rhombohedral BiAlO3 (R3c): calculated and measured properties

Lattice constant a
- calculated, HSE06: 5.365 Å
- calculated, PBEsol: 5.363 Å
- calculated, r2SCAN: 5.369 Å
- calculated, PBE+D3(BJ): 5.378 Å
- calculated, PBE: 5.424 Å
- measured: 5.375 Å (trigonal)

Lattice constant c
- calculated, PBEsol: 13.25 Å
- calculated, HSE06: 13.36 Å
- calculated, PBE+D3(BJ): 13.27 Å
- calculated, r2SCAN: 13.33 Å
- calculated, PBE: 13.48 Å
- measured: 13.391 Å (powder)
- measured: 13.393 Å (trigonal)

Density
- calculated, r2SCAN+rVV10: 8.58 g/cm³
- calculated, PBE+D3(BJ): 8.508 g/cm³
- calculated, HSE06: 8.49 g/cm³
- calculated, PBEsol: 8.573 g/cm³
- calculated, rev-vdW-DF2: 8.44 g/cm³
- calculated, vdW-DF-cx: 8.54 g/cm³
- calculated, r2SCAN: 8.47 g/cm³
- calculated, r2SCAN+D4: 8.57 g/cm³
- calculated, optB86b-vdW: 8.46 g/cm³
- calculated, HSE06+D3: 8.82 g/cm³
- calculated, r2SCANh: 8.53 g/cm³
- calculated, r2SCAN+U: 8.47 g/cm³
- calculated, vdW-DF3-opt2: 8.48 g/cm³
- calculated, PBE: 8.237 g/cm³
- measured: 8.201 g/cm³ (perovskite, from unit-cell volume)